Compound & Space group & System & Theory & Result & experiment \\
\hline
BaZn$_2$PF$_3$ & P4mm, tetragonal & - & DFT (r2SCAN) & calculated E$_{gap}$ 1.99 eV & - \\
mercury aluminum oxide HgAl$_2$O$_4$ & Fd$\bar{3}$m, cubic & - & hybrid DFT (HSE06) & E$_{form}$ -2.24 eV per atom & - \\
ScCuBe$_4$ intermetallic & P$\bar{6}$m2, hexagonal & - & DFT (r2SCAN) & electrical resistivity of a square nanowire 8 nm wide at 300 K (r2SCAN) 17.0 μΩ·cm & - \\
CaMgTl$_2$ intermetallic & Fm$\bar{3}$m, cubic & - & DFT (r2SCAN) & crystallographic density D$_x$ 7.57 g/cm³; energy relative to the most stable decomposition products -26 meV/atom; atomization energy per atom 2.32 eV per atom; density of states at the Fermi level 0.22 per eV per atom & - \\
lithium zinc silicide Li$_3$ZnSi & R3m, rhombohedral & - & DFT (r2SCAN) & crystallographic density D$_x$ 2.72 g/cm³; atomization energy per atom 2.43 eV per atom; density of states at the Fermi level 0.177 per eV per atom & - \\
RaAg$_2$Tl intermetallic & C2/m, monoclinic & - & DFT (r2SCAN) & mean atomic volume 30.5 Å^3/atom & - \\
Tl2Sb2S & P31m & - & r2SCAN, of the electrons alone, at long wavelengths & birefringence 0.139; refractive index 3.856 & - \\
Tl$_3$PTeSe$_2$ & Cm, monoclinic & - & HSE06 with spin-orbit coupling & overall uniaxial spin fraction at the valence band maximum in HSE06 88 %; valence-band-edge valley splitting calculated with HSE06 0.000 meV & - \\
CuZn & Pnma & - & DFT (r2SCAN) & mean atomic volume 12.4 Å^3/atom & CuZn (Pm-3m): volume 12.77 Å³/atom (diffraction) \\
Cu$_2$Ge$_4$SiSe$_7$ & Imm2, orthorhombic & - & DFT (r2SCAN) & effective hole mass m$_h$* along the direction of largest mass 0.51 mₑ; splitting between the top two valence bands at the VBM 0.56 eV; smallest splitting between the lowest and next conduction bands near the conduction band minimum 0.70 eV; minimum splitting between the top two valence bands near the VBM 0.26 eV; absolute CBM offset between spin channels 0.00 eV; energy separation between the VBM and the opposite-spin valence band edge 0.00 eV & - \\
Ba(N$_3$)Cl & P2$_1$/m, monoclinic & - & DFT (r2SCAN) & high-frequency dielectric constant ε$_∞$ 3.08; lowest Γ-point optical vibrational wavenumber 63 cm-1; frequency of the highest optical mode at the Γ point (LO–TO splitting included) 2209 cm-1 & - \\
ScNbNi2P2 & P21/m & - & DFT (r2SCAN) & E$_{form}$ -1.08 eV per atom & - \\
Ba$_2$GeSe$_4$ & P2$_1$/m, monoclinic & - & r2SCAN+rVV10 & mean atomic volume 30.7 Å^3/atom & volume 30.72 Å³/atom (diffraction) \\
Sn(TeO$_3$)$_2$ & P2$_1$, monoclinic & wavelength: 1064 & at 1064 nm, r2SCAN carried to HSE06's gap by Miller's rule & maximum phase-matched d$_{eff}$ at 1064 nm 2.62 pm/V; squared phase-matched non-linear coefficient over refractive index cubed at 1064 nm 0.91 pm²/V²; Kurtz–Perry effective NLO coefficient d$_{KP}$ at a fundamental wavelength of 1064 nm 4.86 pm/V; largest second-harmonic d coefficient for all-parallel polarisations at a fundamental wavelength of 1064 nm 6.12 pm/V & - \\
InAsF$_6$ & R$\bar{3}$, rhombohedral & - & r2SCAN+rVV10 & magnetic moment per atom 0.00 μB per atom & - \\
strontium tin selenide Sr$_2$SnSe$_3$ & P$\bar{3}$m1, trigonal & - & r2SCAN+rVV10 & mean atomic volume 29.5 Å^3/atom & - \\